LDA gives Ti2NaCl6 (P-31m) a largest spin moment on one atom of 1.111 μB. PBEsol predicts that Li2CdSiSe3Te (Cm) has a formation energy of -0.71 eV per atom. HSE06 gives Pt6TiY (P4/mmm) (+3.38% shear deformation between [110] and [001]) a computed band gap of 0.00 eV. r²SCAN gives Tl5Ir2Ba (Immm) a longest distance from Ir to its first shell of neighbours of 2.916 Å. r2SCAN-L gives Mg3S2Te (Immm) a volume of 20.2 Å³ per atom. r2SCAN+D3(BJ)-ATM+SOC predicts that InCu3AuAg (P-3m1) (ordered, space group P-3m1, 100% unlike pairs) has a formation energy of 0.00 eV per atom. HSE06 gives Cd3BeS4 (I-42m) (uniaxial [110] strain of +2%) a mean transverse strain of -0.657 %. HSE06 gives Fe6NO (R-3) a density of states within about 0.2 eV of the Fermi level of 0.308 states/eV per atom, a spin polarisation near the Fermi level of -27.99 % and a largest spin moment on one atom of 3.281 μB. r²SCAN predicts that TaNbCo6 (Pmm2) has a net magnetic moment of 0.84 μB per atom. MACE-MPA-0 (machine-learned potential) gives SnWO5 (C2) (+3% uniaxial strain along [010]) an energy relative to the unstrained cell of 4.535 meV/atom and a uniaxial stress, positive in tension of 3.886 GPa. r²SCAN gives WV2HfO10 (P4) a median energy of the optical transitions of 5.570 eV. WC predicts that mu-Ni6Ta7 has a density of states within about 0.4 eV of the Fermi level of 0.940 states/eV per atom. PBEsol predicts that delafossite CuLaO2 ((11-20) biaxial strain, ε = +3%) (remark: doubtful) has a hole mass (harmonic mean over directions) of 2.144 m_e. PBEsol predicts that Au4Ti (I4/m) (uniaxial [100] strain of +1%) has a density of states within about 0.2 eV of the Fermi level of 0.659 states/eV per atom, an energy relative to the unstrained cell of 0.440 meV/atom and a uniaxial stress, positive in tension of 0.977 GPa. LDA gives C8H9NOS (P-1) (at a pressure of 4.5 GPa) (remark: doubtful) a mean electron effective mass of 2.76 electron masses. r²SCAN gives NiPd2RuSi4 (Pm) (uniaxial [010] strain of -0.5%) a density of states within about 0.2 eV of the Fermi level of 0.211 states/eV per atom, an energy relative to the unstrained cell of 0.099 meV/atom and a uniaxial stress, positive in tension of -0.636 GPa. HSE12s gives Zr2CoNiSi2 (C2/m) (-1.5% uniaxial strain along [100]) a volume of 14.5 Å³ per atom. In the lab, unstrained TlC4O2F2 (P-1) shows a volume of 13.59 Å³/atom (293 K, diffraction). r²SCAN gives TlC4O2F2 (P-1) (uniaxial [010] strain of -1.5%) a volume of 13.3 Å³ per atom. r²SCAN gives AgPd2Mg (Fm-3m) a volume of 15.8 Å³ per atom. HSE06 gives Cu2ZnGaTe4 (Aem2) (remark: doubtful: it includes the strain energy of another functional's geometry) a formation energy of -0.36 eV per atom. PBEsol+DMFT gives Co3Sc6AsP2 (C2) (at a pressure of 7.5 GPa) a largest lasting moment of a d shell in the paramagnet of 0.206 μB, a largest instantaneous moment of a d shell of 1.413 μB and a mass enhancement of the quasiparticles of 1.245. SCAN+rVV10 gives Tm2O2Se (thulium oxyselenide) (P-3m1) (lattice fixed to that of Tm2O2S) a largest spin moment on one atom of 1.965 μB. LC-ωPBE predicts that CuAs2O6 (P-1) (lattice fixed to that of CuV2O6) has a largest spin moment on one atom of 0.775 μB. evGW0@r2SCAN gives ordered Mg0.125Cd0.75Zn0.125S (P-42m) (at a pressure of 4 GPa) a computed smallest direct gap of 2.837 eV.